Q: What does LDA give for a 2D slab of MoReW<sub>2</sub>O<sub>8</sub> (ε<sub>biax</sub> = +0.75% in plane)?
A: The work function Φ is 5.20 eV.

Q: What does PBE+D3 give for ordered Al<sub>0.5</sub>Ga<sub>1.5</sub>O<sub>3</sub> (No. 146) (-1% (0001) biaxial strain)?
A: The theoretical E<sub>g</sub> is 3.17 eV.
In the lab, Al0.5Ga1.5O3 (alloy, monoclinic beta, C2/m) shows a band gap of 5.15 eV (film, XPS energy loss onset).

Task: estimate the MACE-MPA-0 (machine-learned potential) result for NbSrAsO<sub>6</sub> (No. 149).
Answer: lowest zone-center optical phonon frequency (negative if imaginary) 69.59 cm⁻¹

Q: What does PBEsol give for ordered Sn<sub>0.5</sub>Ge<sub>0.5</sub>O<sub>2</sub> (No. 65) ([100], [001] shear strain component = +2.25%)?
A: The strain energy per atom is 2.493 meV atom⁻¹ and the τ<sub>shear</sub> is 3.289 GPa.

Task: estimate the PET-OMat-S (machine-learned potential) result for a 2D slab of Sn<sub>2</sub>GeSe<sub>6</sub> (remark: without LO-TO splitting).
Answer: top zone-centre optical mode 264 cm⁻¹

Q: What does HSE06 give for ZnMnTe<sub>2</sub> (No. 166)?
A: The largest atomic spin magnetic moment is 4.356 Bohr magnetons.

Q: What does PET-OMAD-S (machine-learned potential) give for Ta4GeC3 (P-43m) (+1.5% uniaxial strain along [001]) (remark: without LO-TO splitting)?
A: The top zone-centre optical mode is 679 cm⁻¹.

Task: estimate the AM05 result for SnNaP (No. 186) (+1% (10-10) biaxial strain).
Answer: average electron effective mass 0.27 m_0

Q: What does PBEsol+U give for TiSiO<sub>4</sub> (titanium orthosilicate) (No. 65)?
A: The theoretical E<sub>g</sub> is 1.45 eV.

Task: estimate the rVV10 result for Mo<sub>5</sub>TiN<sub>6</sub> (No. 12).
Answer: near-Fermi-level density of states (DOS, window half-width ≈ 0.4 eV) 0.405 states/eV per atom

Task: estimate the PBE+U result for Fe<sub>2</sub>SrGe<sub>2</sub>O<sub>8</sub> (No. 147).
Answer: a 5.505 Å and length of lattice vector c 7.994 Å

Q: What does r2SCAN give for HfNbO4 (C2/m)?
A: The average electron effective mass is 1.46 m_0.

Q: What does HSE06@PBE give for KAgAl2F8 (Cmmm)?
A: The theoretical E<sub>g</sub> is 5.41 eV.

Q: What does vdW-DF-cx give for MnCl<sub>2</sub> (manganese(II) chloride) (No. 12) (+2% strain applied along the [100] axis)?
A: The mean atomic volume is 21.6 Å³ per atom.

Task: estimate the LDA result for ordered Hf<sub>0.5</sub>Ti<sub>0.5</sub>O<sub>2</sub> (No. 109) (P = 15 GPa).
Answer: theoretical E<sub>g</sub> 2.51 eV
When Hf0.5Ti0.5O2 (orthorhombic, Pbcn) is measured, the optical gap is 3.42 eV (film, annealed, indirect allowed transition, XPS Hf:Ti 0.38:0.62, optical absorption).

Q: What does PET-MAD-S 1.6+D3(BJ) (machine-learned potential) give for O3-ScNaO<sub>2</sub> (-1.2% strain applied along the [0001] axis) (remark: without LO-TO splitting)?
A: The top zone-centre optical mode is 543 cm⁻¹.